Compound; Space group; System; Theory; Remark; Calculated band gap [eV]; expt.
TaC; P63/mmc; at 3 GPa; r2SCAN meta-GGA; -; 0.00; -
TlKMnF₄ (thallium potassium manganese fluoride); I4mm, #107; -; PBEsol+U; -; 2.20; -
HfTa2Nb2N5; I4mm; +0.75% biaxial strain in the (001) plane; DFT (PBEsol); -; 0.00; -
TaW₂N₃ (tantalum tungsten nitride); P-3m1, #164; at 9 gigapascals; DFT (PBEsol); -; 0.00; -
NaLiTa2O6; R3; -; HSE06 hybrid DFT; -; 6.14; -
AgLiZnS₂ (silver lithium zinc sulfide); I-4m2, #119; -; HSE06@PBE; -; 1.64; -
cubic spinel cadmium dichromium tetraoxide; -; moments aligned ferromagnetically; r2SCAN meta-GGA; -; 2.09; -
Hf₅S₃Se₇; P3m1, #156; -; DFT-LDA; -; 0.00; -
Hg₃S₂Se; P3m1, #156; -; PBE+D3(BJ); -; 0.00; -
zinc blende ZnS; -; shear strain of +1.5% between the [110] and [001] directions; r2SCAN meta-GGA; -; 2.68; unstrained ZnS (sphalerite, F-43m): band gap = 3.6 eV
SrMg4Al; P-6m2; -; r2SCAN meta-GGA; -; 0.00; -
GeSnO4; Cmmm; -; HSEsol; -; 2.70; -
nickelous bromide (NiBr₂); -; two-dimensional structure, in-plane uniaxial ε = +2%, ⊥ shortest lattice translation; DFT (PBE); -; 0.82; -
indium mononitride (InN); -; -; HSE06+SOC; -; 0.67; band gap = 0.7 eV (photoluminescence)
Ru₂PdIrSi₂ (ruthenium palladium iridium silicide); P-6m2, #187; -; SCAN; -; 0.00; -
YLuSi2O7; C2; at 6 GPa; r2SCAN meta-GGA; -; 5.48; -
HfWTi2O8; Cm; +4.5% uniaxial strain along [010]; DFT (PBE); -; 0.00; -
BaPtAl intermetallic; P-6m2, #187; constrained to the BaPtSb lattice; LAK; -; 0.00; -
Sr2TiVO6; P4/mmm; +0.8% biaxial strain in the (100) plane; DFT (PBE); -; 0.00; -
tungsten(IV) sulfide (WS₂); P6₃/mmc, #194; +2.4% biaxial (0001) strain at constant perpendicular cell length; HSE06@PBE; -; 1.33; unstrained WS2 (P63/mmc): band gap = 1.3 eV (approximate)
Ge₄SSe₃; Pm, #6; -1% strain applied along the [010] axis; HSE06@PBE; doubtful: the step to a band edge, which was taken from another method's bands, may not hold here; 1.32; GeS0.25Se0.75 (alloy, Pnma): band gap = 1.27 eV (nanostructure, diffuse reflectance)
Sr₂ZrTiO₆ (strontium zirconium titanium oxide); Amm2, #38; -; TPSS; -; 2.88; -
rutile-type ruthenia; -; -; HSEsol; -; 0.00; band gap = 0 eV (a metal, no gap)
ZrPtS₄ (zirconium platinum sulfide); P2/m, #10; -1.2% strain applied along the [010] axis; HSE06@PBE; -; 1.28; -
AgInGa₂C₂ (silver indium gallium carbide); P-3m1, #164; at 3 gigapascals; DFT (PBE); -; 0.00; -
brucite (MgH₂O₂); -; shear strain of +6.75% between the [0001] and [1-100] directions; GW (G₀W₀@PBE); -; 7.41; -
Sr₂Ti₂O₃Se₃; Cmmm, #65; at 6 gigapascals; PW91; doubtful: the gap is so narrow that the bands may be crossed or inverted; 0.02; -
MgAgN (magnesium silver nitride); F-43m, #216; -; LAK; -; 0.00; -
InI; -; sheet; revPBE; -; 2.35; -
Au₂ZnSiS₄; I-42m, #121; at 4 gigapascals; SCAN; -; 0.78; -
TiSiC₂; R3m, #160; -; r2SCAN0; -; 2.96; -
Mo₄SSe₅Te₂; Pm, #6; -; HSE06 hybrid DFT; -; 0.94; -